trigonal PdCr2RuP4 (P-3m1, trigonal), biaxial ε_∥ = -2.4%, (0001) plane by PBE => unit-cell edge length a 3.265 angstrom, c-axis lattice parameter 11.76 angstrom, mass density 6.660 g cm⁻³, mean nearest-neighbour (NN) spacing 2.356 angstrom, distance from phosphorus to the closest atom in its first coordination shell 2.316 angstrom, maximum distance from P to its first-shell neighbors 2.721 angstrom
SnSb2Se2Te2, two-dimensional crystal, uniaxial strain ε_xx = +0.8%, x ∥ shortest lattice vector by RPBE (remark: doubtful) => E_vac − E_CBM 4.3 eV
orthorhombic Ni3Ag3GaBi (Pmm2, orthorhombic), P = 2.5 GPa by PBEsol => V/N 16 Å3/atom
cubic LiZnAs (F-43m, cubic), with the lattice vectors of LiZnP by GW (G0W0@PBE) => calculated minimum direct energy gap 1.869 eV [observed: unstrained LiZnAs (F-43m): band gap 1.51 eV (300 K, optical absorption edge)]
tetragonal Mn6Ga2CN (P4/mmm, tetragonal) by rSCAN => net magnetic moment μ 1.7 μ_B/atom
NiSi2 (Fm-3m) by PBE (remark: without LO-TO splitting) => highest-frequency Γ mode without LO–TO splitting 313 1/cm
tetragonal Zr2Au (I4/mmm, tetragonal) by r2SCAN (remark: doubtful) => DOS within ~0.2 eV of E_F 0.451 states/eV per atom
rhombohedral Cd2BiCl (R-3m, rhombohedral) by PBE => formation energy per atom -0.2 eV/atom
Ni (Fm-3m), -0.75% biaxial strain in the (001) plane by PBE => DOS within ~0.2 eV of E_F 1.683 states/eV per atom, average Fermi velocity 2.801 10⁵ m/s, spin polarization near the Fermi level -79.89 %, maximum site-projected spin moment 0.666 μ_B, E_strain 1.139 meV/atom, average in-plane stress (σ_xx + σ_yy)/2 (tensile > 0) -2.047 GPa [observed: unstrained Ni (fcc, Fm-3m): ordered moment 0.6 μB (for Ni, 0 K, neutron diffraction)]
Pd3As (I-4) by r2SCAN => unit-cell edge length a 10.07 angstrom, c-axis lattice parameter 4.843 angstrom, mass density 10.65 g cm⁻³, mean nearest-neighbour (NN) spacing 2.496 angstrom, distance from arsenic to the closest atom in its first coordination shell 2.472 angstrom, maximum distance from As to its first-shell neighbors 2.691 angstrom [observed: a = 9.951, c = 4.817 Å (Ni3P type), density 10.88 g/cm³ (Fe3P type)]
monoclinic HfSe2O6 (P21/c, monoclinic) by PBE (remark: doubtful) => hole conductivity effective mass (directional harmonic mean) 4.425 mₑ
cubic NaHg2 (Fd-3m, cubic), P = 2.5 GPa by PBEsol => V/N 24 Å3/atom [observed: NaHg2 (P6/mmm) at ambient pressure: volume 23.58 Å³/atom (diffraction)]
ZrNbN2 (Pmma) by rev-vdW-DF2 => DOS within ~0.4 eV of E_F 0.410 states/eV per atom
tetragonal ThPt2Si2 (P4/nmm, tetragonal), biaxial ε_∥ = -3%, (001) plane by r2SCAN (remark: without LO-TO splitting) => highest-frequency Γ mode without LO–TO splitting 379 1/cm
TaNb2C3 (P-3m1) by AM05 => DOS within ~0.2 eV of E_F 0.341 states/eV per atom
ZrGe3O8 (Pmmm) by PBEsol => V/N 10 Å3/atom
monoclinic BeCd4Zn3Te8 (Pm, monoclinic), biaxial ε_∥ = +1%, (100) plane by PBE0@PBE => calculated E_gap 2.6 eV
hexagonal Ir2Cu3Al3 (P-6m2, hexagonal), P = 4 GPa by PBE => relative volume change -2.443 %
trigonal TiMoN2 (P3m1, trigonal), biaxial ε_∥ = -1%, (0001) plane by PBE => calculated E_gap 0.0 eV
tetragonal In3Ga2AlAs6 (P-4m2, tetragonal), uniaxial strain ∥ [100]: +1.2% by PET-OMAD-S+D3(BJ) (machine-learned potential) => E_strain 0.905 meV/atom, uniaxial stress σ (positive in tension) 0.972 GPa
tetragonal Sr2Cu3O4Br2 (I4/mmm, tetragonal) by r2SCAN => DOS within ~0.4 eV of E_F 0.178 states/eV per atom, spin polarization near the Fermi level 14.58 %, maximum site-projected spin moment 0.623 μ_B
monoclinic Bi3Ge (Cm, monoclinic) by AM05 => DOS within ~0.2 eV of E_F 0.538 states/eV per atom
tetragonal CaAl2HfO6 (P4/mmm, tetragonal) by revPBE => formation energy per atom -2.7 eV/atom
LiOsGe2O6 (Fm-3m) by MACE-MPA-0 (machine-learned potential) => formation energy per atom -1.0 eV/atom
monoclinic SrFeInF7 (C2/c, monoclinic) by PBE+U => formation energy per atom -3.1 eV/atom
orthorhombic Nb7MoN8 (Pmm2, orthorhombic) by MACE-MPA-0 (machine-learned potential) => Voigt–Reuss–Hill shear modulus 144.8 GPa, isotropic Young's modulus in the Voigt–Reuss–Hill (VRH) scheme 373.5 GPa, Voigt-Reuss-Hill Poisson ratio ν_VRH 0.290, longitudinal wave velocity of the polycrystalline aggregate 7.733 km s⁻¹, shear sound speed (polycrystalline) 4.207 km s⁻¹, θ_D^el 630.4 K
Ga3AlN4 (P3m1), +1% biaxial strain in the (10-10) plane, other dimensions held by HSE06@PBE => calculated E_gap 3.4 eV [observed: Al0.25Ga0.75N (alloy, amorphous): optical gap 4.1 eV (film, from transmission cutoff near 300 nm, UV-visible transmission)]
rhombohedral MgSiO3 (R3m, rhombohedral) by rev-vdW-DF2 => V/N 11 Å3/atom [observed: MgSiO3 (Pbca): volume 10.41 Å³/atom (diffraction)]
monoclinic Ge2NPO (Cc, monoclinic) by PBEsol => distance from phosphorus to the closest atom in its first coordination shell 2.274 angstrom, maximum distance from P to its first-shell neighbors 2.305 angstrom
ZrTiO4 (Cmmm), -0.75% uniaxial strain along [001] by LDA => calculated E_gap 2.2 eV [observed: unstrained ZrTiO4 (alloy, Pbcn): band gap 3.65 eV (diffuse reflectance at room temperature)]
ZnCd2F2Br4 (Immm) by PBEsol+U => configurational energy (I4/mmm ordering taken as zero) -53.02 meV/atom
monoclinic ZrO2 (P21/c, monoclinic), +2.4% [100] uniaxial strain, lateral dimensions fixed by SevenNet-l3i5 (machine-learned potential) => E_strain 6.408 meV/atom, uniaxial stress σ (positive in tension) 7.013 GPa